Simulation summary

When Ca2MgSi2O7 (P-421m) is measured, the volume is 12.81 Å³/atom (300 K, diffraction). Ca2MgSi2O7 [P-421m] was studied in HSE06, where its volume equals 12.8 Å³ per atom. Within HSE06+D3, AgCdGaTe3 [Cm] is found to have a theoretical least direct gap of 0.84 eV, a theoretical band gap with spin-orbit coupling of 0.69 eV, a density of 6.07 g/cm³ and an energy above competing phases of 24 meV/atom. Interstitial He in Cd2Ru2O7 [Fd-3m] was studied in r2SCAN, where its binding energy of one added He atom equals -1.13 eV, its volume that one added He atom takes up equals 2.8 Å³ and its change of the cell's net moment with one He atom added equals 0.00 μB. A (110)-oriented surface of MgBeSn2P4 [I-4] was studied in r2SCAN+rVV10, where its surface energy equals 0.99 J/m². Within r2SCANh, Ca32Ti7MoN32 [P1] (remark: the magnetic order is undecided) is found to have a net magnetic moment of 0.03 μB per atom. Within r2SCAN, Mg5In2 [Ibam] is found to have a shear modulus of 21 GPa and a Young's modulus of 55 GPa. Within r2SCAN, Sc2Rh5ZnB2 [P4/mbm] is found to have a share of the equilibrium shape on {001} of 0.6 %. Within r2SCAN, a neutral missing chromium atom in MgScCrS4 [Imma] (Cr-rich) is found to have a formation energy of 6.16 eV.